Simulation summary

HfNb3Zn4 (I4/mmm)
functional: MACE-MPA-0 (machine-learned potential)
bulk modulus: 144 GPa

TaNb2Sn3Se6 (P-62m)
functional: MACE-MPA-0 (machine-learned potential)
Voigt–Reuss–Hill shear modulus: 23.36 GPa
modulus of elasticity (Hill average): 62.22 GPa
highest Γ-point phonon frequency of the simulation cell: 290.8 1/cm
excess enthalpy over a mechanical mixture of P6̄m2 TaSnSe₂ and P6̄m2 NbSnSe₂: -2.060 meV per atom
polycrystalline Poisson's ratio ν (Hill average): 0.332

AlZn₂Au (I4̄m2)
functional: DFT (r2SCAN)
mass per unit volume: 9.635 g/cm³
average nearest-neighbor distance: 2.778 angstrom
unit cell dimension a: 3.961 angstrom
c: 7.792 angstrom
mean distance between the gold site and the 12 closest atoms: 2.786 angstrom

VMg₄PAs₆ (Cm)
functional: PET-OMAD-S (machine-learned potential)
average volume per atom: 24 Å^3/atom

InNaRb₂F₆ (I4/m)
functional: revPBE0
remark: doubtful
calculated bandgap energy: 8.4 eV

ZnCuIrEu (R3m)
functional: MACE-MPA-0 (machine-learned potential)
frequency of the lowest Γ-point optical mode (negative values denote imaginary frequencies): 64.49 1/cm

In5NP3As (Imm2)
functional: hybrid DFT (HSE06)
calculated bandgap energy: 0.5 eV

PbSrO₃ (I4/mcm)
functional: SCAN
hole effective mass (harmonic mean over directions): 0.568 mₑ

CaLuS2 (P4/mmm)
functional: hybrid DFT (HSE06)
calculated bandgap energy: 0.0 eV

PbSnPt₂ (P6̄m2)
functional: hybrid DFT (HSE06)
average volume per atom: 21 Å^3/atom

SrMgTe2 (R-3m)
functional: DFT (r2SCAN)
mass per unit volume: 4.807 g/cm³
average nearest-neighbor distance: 3.103 angstrom
unit cell dimension a: 4.464 angstrom
c: 22.04 angstrom
mean distance between the magnesium site and the 6 closest atoms: 3.035 angstrom

Pt₃Ge (I4/mcm)
functional: hybrid DFT (HSE06)
calculated bandgap energy: 0.0 eV

Zr2Pd2Ag2InAl (P-4m2)
functional: DFT (PBEsol)
intrinsic resistivity at 300 K: 42 μΩ-cm

ZrRb₂ClI₃Br₂ (Cm)
functional: mBEEF
average volume per atom: 41 Å^3/atom

MgSb₂F₁₂ (P1̄)
functional: HSE06+D3(BJ)
bulk modulus: 19 GPa

TiW₃C₄ (Cmm2)
functional: DFT (PBEsol)
intrinsic resistivity at 300 K: 38 μΩ-cm

Ca₆SSe₃Te₂ (C2/m)
functional: DFT (PBEsol)
calculated lowest direct band-gap energy E_dir: 1.635 eV

KHF2 (R-3m)
functional: vdW-DF2
remark: without LO-TO splitting
ω_max(Γ): 1375 1/cm
lab value: KHF2 (I4/mcm): highest zone-centre phonon = 1450 cm⁻¹ (infrared absorption between 90 and 293 K)

Na2SnZrSe4 (P2/m)
functional: hybrid DFT (HSE06)
formation energy: -1.2 eV atom⁻¹

Al₄PdNiRu₄ (Amm2)
functional: DFT (LDA)
near-Fermi-level density of states (DOS, window half-width ≈ 0.2 eV): 1.095 states/eV per atom

LiBa₂ (I4/mcm)
functional: PET-MAD-S 1.6 (machine-learned potential)
formation energy: 0.0 eV atom⁻¹

epsilon-Mn₄N, under uniaxial strain of +1% in the [001] direction
functional: PBEsol+DMFT
maximum long-time d-shell magnetic moment in the paramagnetic phase: 3.863 μ_B
largest instantaneous d-electron local moment: 3.954 μ_B

palmierite-type V₂Ba₃O₈
functional: DFT (PBEsol)
formation energy: -3.0 eV atom⁻¹

beta-Ni₄Mo, under biaxial strain of +3% in the (001) plane
functional: DFT (r2SCAN)
remark: without LO-TO splitting
ω_max(Γ): 253 1/cm

Al₂Ga₄As₅P (Cm)
functional: optPBE-vdW
hole effective mass (harmonic mean over directions): 0.144 mₑ
excess enthalpy over a mechanical mixture of Cmc21 Ga₂AlP₃ and Cmc21 Ga₂AlAs₃: 8.721 meV per atom

F (R-3m), at 1.5 GPa
functional: PBEsol+D3
frequency of the lowest Γ-point optical mode (negative values denote imaginary frequencies): 56.84 1/cm

WZn₃N₄ (I4̄2m), (100) biaxial strain, ε_∥ = -3%, ε_⊥ = 0
functional: TASK
calculated lowest direct band-gap energy E_dir: 3.060 eV

CaTi2O4-type Al₂MgO₄, uniaxially strained by +2.25% along [100], zero transverse strain
functional: DFT (LDA)
calculated lowest direct band-gap energy E_dir: 5.013 eV

ordered In₀.₅Ga₀.₅P₀.₅Sb₀.₅ (Pm)
functional: revTPSS
average volume per atom: 27 Å^3/atom

ordered Hf₀.₅Ti₀.₅GeO₄ (Cm)
functional: HSE06+BSE
E_b^exc of the direct-exciton ground state: 1.005 eV
energy of the first bright exciton: 3.865 eV
real part of the complex refractive index at 589 nm with excitonic effects: 2.111

CdInScSe₃ (Cmcm)
functional: DFT (PBEsol)
electron effective mass m*: 0.62 mₑ

TiNbGe (I4/mmm)
functional: MACE-MPA-0 (machine-learned potential)
bulk modulus: 168 GPa